Calculations on HfTaMo2 [No. 123] with HISS+SOC yield a computed band gap of 0.00 eV.

With DFT (PBEsol), we obtain for TaNbCo6 [No. 225] (+2% (110) biaxial strain) a computed band gap of 0.00 eV.

When unstrained SnS2 (P-3m1) is measured, the band gap is 2.34 eV (indirect absorption edge at 5-300 K). Calculations on 2H-SnS2 [P-3m1] (+2.25% shear strain between [0001] and [11-20]) with sX-LDA yield a computed band gap of 1.91 eV.

In the lab, InGaP2 (alloy, F-43m) shows a band gap of 1.9 eV (295 K). With r2SCAN meta-GGA, we obtain for chalcopyrite InGaP2 [I-42d] a computed band gap of 1.60 eV.

With HSE12, we obtain for ZnCd2Al3Bi3S3 [No. 8] a computed band gap of 0.32 eV.

With HISS, we obtain for InGa3PSb3 [No. 156] a computed band gap of 0.00 eV.

With DFT (PBEsol), we obtain for Co4Ni4AsP3 [No. 107] (under 10 GPa) a computed band gap of 0.00 eV.

Calculations on SnCd4Se5 [I-4] (+1% biaxial strain in the (001) plane) with r2SCAN+rVV10+SOC yield a computed band gap of 1.52 eV.